First-principles data

Calculations on Cu2CrS4 (I-42m) with r2SCAN+rVV10 yield a modulus of rigidity of 21.9 GPa, an elastic modulus (E) of 54.4 GPa, a Poisson ratio (ν) of 0.24, a ρ of 3.77 g/cc, a bulk modulus (K) of 28.3 GPa and a universal elastic anisotropy index of 2.3.
Calculations on TiTa3B4 (Pmm2) with DFT-r2SCAN yield a modulus of rigidity of 222 GPa, an elastic modulus (E) of 527 GPa, a Poisson ratio (ν) of 0.19, a ρ of 11.9 g/cc, a bulk modulus (K) of 280 GPa and a universal elastic anisotropy index of 0.09.
With r2SCAN+U, we obtain for CaFeGaO4 (Cmcm) a modulus of rigidity of 37.6 GPa, an elastic modulus (E) of 102 GPa, a Poisson ratio (ν) of 0.36, a ρ of 4.20 g/cc, a bulk modulus (K) of 118 GPa and a universal elastic anisotropy index of 3.0.
With DFT-r2SCAN, we obtain for SrSbO3 (P21/c) a modulus of rigidity of 59.2 GPa, an elastic modulus (E) of 155 GPa, a Poisson ratio (ν) of 0.31, a ρ of 5.97 g/cc, a bulk modulus (K) of 139 GPa and a universal elastic anisotropy index of 0.16.
With DFT-r2SCAN, we obtain for SrZnOTe (Pnma) a modulus of rigidity of 23.9 GPa, an elastic modulus (E) of 62.2 GPa, a Poisson ratio (ν) of 0.30, a ρ of 5.19 g/cc, a bulk modulus (K) of 50.0 GPa and a universal elastic anisotropy index of 1.3.
With DFT-r2SCAN, we obtain for La4Ir3 (C2/m) a modulus of rigidity of 19.6 GPa, an elastic modulus (E) of 53.2 GPa, a Poisson ratio (ν) of 0.36, a ρ of 9.36 g/cc, a bulk modulus (K) of 61.5 GPa and a universal elastic anisotropy index of 0.50.
With r2SCAN+rVV10, we obtain for LaYBiAs (R3m) a modulus of rigidity of 39.3 GPa, an elastic modulus (E) of 98.3 GPa, a Poisson ratio (ν) of 0.25, a ρ of 7.06 g/cc, a bulk modulus (K) of 65.9 GPa and a universal elastic anisotropy index of 1.1.
With DFT-r2SCAN, we obtain for MnCr2Se4 (C2/m) a modulus of rigidity of 36.2 GPa, an elastic modulus (E) of 90.9 GPa, a Poisson ratio (ν) of 0.26, a ρ of 5.50 g/cc, a bulk modulus (K) of 61.1 GPa and a universal elastic anisotropy index of 0.31.
With DFT-r2SCAN, we obtain for Cu5ZnP (P4/mmm) a modulus of rigidity of 48.3 GPa, an elastic modulus (E) of 130 GPa, a Poisson ratio (ν) of 0.34, a ρ of 7.81 g/cc, a bulk modulus (K) of 138 GPa and a universal elastic anisotropy index of 0.85.
Calculations on V2RuGe (Ama2) with DFT-r2SCAN yield a modulus of rigidity of 118 GPa, an elastic modulus (E) of 300 GPa, a Poisson ratio (ν) of 0.27, a ρ of 8.62 g/cc, a bulk modulus (K) of 221 GPa and a universal elastic anisotropy index of 0.08.
Calculations on magnesium selenite (Pnma) with DFT-r2SCAN yield a modulus of rigidity of 44.0 GPa, an elastic modulus (E) of 112 GPa, a Poisson ratio (ν) of 0.27, a ρ of 3.64 g/cc, a bulk modulus (K) of 75.3 GPa and a universal elastic anisotropy index of 1.5.
Calculations on MgZn3O4 (Pmn21) with DFT-r2SCAN yield a modulus of rigidity of 43.8 GPa, an elastic modulus (E) of 119 GPa, a Poisson ratio (ν) of 0.36, a ρ of 5.00 g/cc, a bulk modulus (K) of 143 GPa and a universal elastic anisotropy index of 0.03.
With r2SCAN+rVV10, we obtain for PdZr2Te4 (C2/m) a modulus of rigidity of 30.5 GPa, an elastic modulus (E) of 78.6 GPa, a Poisson ratio (ν) of 0.29, a ρ of 7.21 g/cc, a bulk modulus (K) of 61.3 GPa and a universal elastic anisotropy index of 0.26.
Calculations on Ba2Ca2BiAsO (I4mm) with r2SCAN+rVV10 yield a modulus of rigidity of 30.0 GPa, an elastic modulus (E) of 73.9 GPa, a Poisson ratio (ν) of 0.23, a ρ of 5.39 g/cc, a bulk modulus (K) of 45.4 GPa and a universal elastic anisotropy index of 0.60.
Calculations on C4H8CuF2N2O2 (P21/c) with r2SCAN+rVV10 yield a modulus of rigidity of 10.3 GPa, an elastic modulus (E) of 25.8 GPa, a Poisson ratio (ν) of 0.26, a ρ of 2.13 g/cc, a bulk modulus (K) of 15.4 GPa and a universal elastic anisotropy index of 1.2.
Calculations on PtAgZn4 (C2/m) with DFT-r2SCAN yield a modulus of rigidity of 35.8 GPa, an elastic modulus (E) of 98.0 GPa, a Poisson ratio (ν) of 0.37, a ρ of 10.7 g/cc, a bulk modulus (K) of 125 GPa and a universal elastic anisotropy index of 2.5.
Calculations on Zn2Ge2AsP3 (C2) with DFT-r2SCAN yield a modulus of rigidity of 52.3 GPa, an elastic modulus (E) of 129 GPa, a Poisson ratio (ν) of 0.23, a ρ of 4.49 g/cc, a bulk modulus (K) of 80.6 GPa and a universal elastic anisotropy index of 0.47.
Calculations on Ti3Co2In (P4/mmm) with DFT-r2SCAN yield a modulus of rigidity of 71.3 GPa, an elastic modulus (E) of 181 GPa, a Poisson ratio (ν) of 0.27, a ρ of 6.83 g/cc, a bulk modulus (K) of 130 GPa and a universal elastic anisotropy index of 0.25.
With DFT-r2SCAN, we obtain for TiRhZn2 (Pmmn) a modulus of rigidity of 62.9 GPa, an elastic modulus (E) of 166 GPa, a Poisson ratio (ν) of 0.32, a ρ of 8.27 g/cc, a bulk modulus (K) of 154 GPa and a universal elastic anisotropy index of 0.35.
Calculations on zinc orthosilicate-III (Pnma) with DFT-r2SCAN yield a modulus of rigidity of 38.0 GPa, an elastic modulus (E) of 99.5 GPa, a Poisson ratio (ν) of 0.31, a ρ of 4.27 g/cc, a bulk modulus (K) of 87.1 GPa and a universal elastic anisotropy index of 0.21. Experiment gives Zn2SiO4 (willemite, R-3) a density of 4 g/cm³.
Calculations on C25H35NO4 (P1) with r2SCAN+rVV10 yield a modulus of rigidity of 4.5 GPa, an elastic modulus (E) of 11.7 GPa, a Poisson ratio (ν) of 0.30, a ρ of 1.26 g/cc, a bulk modulus (K) of 9.6 GPa and a universal elastic anisotropy index of 2.1.
With DFT-r2SCAN, we obtain for SrCaO2 (I41/amd) a modulus of rigidity of 68.0 GPa, an elastic modulus (E) of 167 GPa, a Poisson ratio (ν) of 0.23, a ρ of 4.27 g/cc, a bulk modulus (K) of 104 GPa and a universal elastic anisotropy index of 0.03.
Calculations on La2AlSi (Amm2) with DFT-r2SCAN yield a modulus of rigidity of 36.8 GPa, an elastic modulus (E) of 90.9 GPa, a Poisson ratio (ν) of 0.24, a ρ of 4.99 g/cc, a bulk modulus (K) of 57.3 GPa and a universal elastic anisotropy index of 0.47.
Calculations on chromium(III) nitride (P63/mmc) with DFT-r2SCAN yield a modulus of rigidity of 199 GPa, an elastic modulus (E) of 478 GPa, a Poisson ratio (ν) of 0.20, a ρ of 6.20 g/cc, a bulk modulus (K) of 261 GPa and a universal elastic anisotropy index of 0.16. As measured, CrN (Fm-3m) has a Young's modulus of 400 GPa (298 K) and a Poisson's ratio of 0.22 (film). As measured, CrN (Pnma) has a bulk modulus of 243 GPa (zero-pressure modulus from compression). As measured, CrN (fcc, Fm-3m) has a density of 6.14 g/cm³.
Calculations on LiAc4CuO8 (Cmmm) with DFT-r2SCAN yield a modulus of rigidity of 49.6 GPa, an elastic modulus (E) of 130 GPa, a Poisson ratio (ν) of 0.31, a ρ of 8.26 g/cc, a bulk modulus (K) of 114 GPa and a universal elastic anisotropy index of 0.91.
With r2SCAN+rVV10, we obtain for C30H28CuN8O6S2 (P-1) a modulus of rigidity of 4.2 GPa, an elastic modulus (E) of 11.2 GPa, a Poisson ratio (ν) of 0.35, a ρ of 1.59 g/cc, a bulk modulus (K) of 11.5 GPa and a universal elastic anisotropy index of 2.4.
With DFT-r2SCAN, we obtain for Zr6RuBi2 (P-62m) a modulus of rigidity of 54.8 GPa, an elastic modulus (E) of 142 GPa, a Poisson ratio (ν) of 0.29, a ρ of 8.71 g/cc, a bulk modulus (K) of 112 GPa and a universal elastic anisotropy index of 0.19.
Calculations on Sr2In5Sn4 (C2/m) with DFT-r2SCAN yield a modulus of rigidity of 12.1 GPa, an elastic modulus (E) of 32.9 GPa, a Poisson ratio (ν) of 0.36, a ρ of 6.27 g/cc, a bulk modulus (K) of 40.2 GPa and a universal elastic anisotropy index of 0.80.
Calculations on cubic scandium(III) fluoride with DFT-r2SCAN yield a modulus of rigidity of 43.9 GPa, an elastic modulus (E) of 115 GPa, a Poisson ratio (ν) of 0.31, a ρ of 2.59 g/cc, a bulk modulus (K) of 98.7 GPa and a universal elastic anisotropy index of 5.4. In the lab, it shows a density of 2.5 g/cm³ and a bulk modulus of 60 GPa (powder, high-pressure diffraction in silicone oil).
Calculations on Ca2RhIrZn (Imm2) with DFT-r2SCAN yield a modulus of rigidity of 35.4 GPa, an elastic modulus (E) of 93.5 GPa, a Poisson ratio (ν) of 0.32, a ρ of 7.21 g/cc, a bulk modulus (K) of 81.5 GPa and a universal elastic anisotropy index of 0.73.
Calculations on Mg3Co2Ga7 (C2/c) with DFT-r2SCAN yield a modulus of rigidity of 48.0 GPa, an elastic modulus (E) of 121 GPa, a Poisson ratio (ν) of 0.26, a ρ of 5.79 g/cc, a bulk modulus (K) of 83.5 GPa and a universal elastic anisotropy index of 0.30.
Calculations on Zr3IrC (Cmcm) with DFT-r2SCAN yield a modulus of rigidity of 70.9 GPa, an elastic modulus (E) of 186 GPa, a Poisson ratio (ν) of 0.31, a ρ of 9.10 g/cc, a bulk modulus (K) of 168 GPa and a universal elastic anisotropy index of 0.33.